Simulation summary

Within DFT-r2SCAN, CaZn₂AlSi (I4̄m2, No. 119) is found to have a cell volume per atom of 18 Å3/atom.
KNaRb2Se2 (P4mm) was studied in DFT-PBEsol, where its cell volume per atom equals 35 Å3/atom.
Ca2Rh2Ag (C2/m) was studied in r2SCAN+SOC, where its cell volume per atom equals 21 Å3/atom.
Within PET-OMAD-S (machine-learned potential), MgNiP (P4/nmm, No. 129) is found to have a cell volume per atom of 14 Å3/atom.
In experiments on CoSbS (Pmn21), the volume is 17.15 Å³/atom (diffraction). Within PET-OMat-S+D3(BJ) (machine-learned potential), cobalt sulfoantimonide (Pca2₁, No. 29) is found to have a cell volume per atom of 16 Å3/atom.
Within DFT-PBEsol, TiTaCo2Si2 (Amm2) is found to have a cell volume per atom of 13 Å3/atom.
Pt₂Te (P6₃/mmc, No. 194) (+3% uniaxial strain along [1-100]) was studied in CHGNet 0.3.0 (machine-learned potential), where its cell volume per atom equals 20 Å3/atom.
Measurements on ZrNi2Si2 (I4/mmm) find a volume of 13.61 Å³/atom (diffraction). ZrNi₂Si₂ (I4/mmm, No. 139) was studied in HSEsol, where its cell volume per atom equals 13 Å3/atom.
Within r2SCAN-L, CsRbSn₂O₃ (R3̄m, No. 166) (at 3 GPa) is found to have a cell volume per atom of 23 Å3/atom.
Cs₂Na₃LiAsP (Pm, No. 6) was studied in DFT-PBEsol, where its cell volume per atom equals 30 Å3/atom.
SrIrRhS₆ (P312, No. 149) was studied in MACE-MPA-0 (machine-learned potential), where its cell volume per atom equals 21 Å3/atom.
Within r2SCAN+SOC, BaZnCu₂P₂ (P3̄m1, No. 164) is found to have a cell volume per atom of 18 Å3/atom.
LaTa₂Ru₃ (P4/mmm, No. 123) was studied in PET-OMAD-S (machine-learned potential), where its cell volume per atom equals 18 Å3/atom.
Lu₂TiCo₃ (P2/m, No. 10) was studied in DFT-PBEsol, where its cell volume per atom equals 15 Å3/atom.
Pd₂AgCu₃ (P4/mmm, No. 123) was studied in BEEF-vdW, where its cell volume per atom equals 15 Å3/atom.
Within SevenNet-0 (machine-learned potential), BaHfAs2O8 (P-3) is found to have a cell volume per atom of 16 Å3/atom.
Within DFT-r2SCAN, LuSnSbO₆ (P312, No. 149) is found to have a cell volume per atom of 13 Å3/atom.
MgCd3SeTe3 (P3m1) (+1.5% uniaxial strain along [11-20]) was studied in LAK, where its cell volume per atom equals 35 Å3/atom.
RuAl2 (Fddd) (at 8 GPa) was studied in revTPSS, where its cell volume per atom equals 13 Å3/atom.
Pb₃SiGe₄ (Amm2, No. 38) was studied in r2SCAN+rVV10+SOC, where its cell volume per atom equals 28 Å3/atom.
PbCd₄Te₂Se₃ (Cm, No. 8) was studied in mBEEF, where its cell volume per atom equals 33 Å3/atom.
stannite-type Cu₂CdGeTe₄ (at 2 GPa) was studied in r2SCAN+rVV10, where its cell volume per atom equals 27 Å3/atom.
SrCaCu₂Si₂ (P4mm, No. 99) was studied in PET-OMat-S (machine-learned potential), where its cell volume per atom equals 21 Å3/atom.
Hg₈S₃Se₅ (R3m, No. 160) was studied in DFT-HSE06, where its cell volume per atom equals 28 Å3/atom.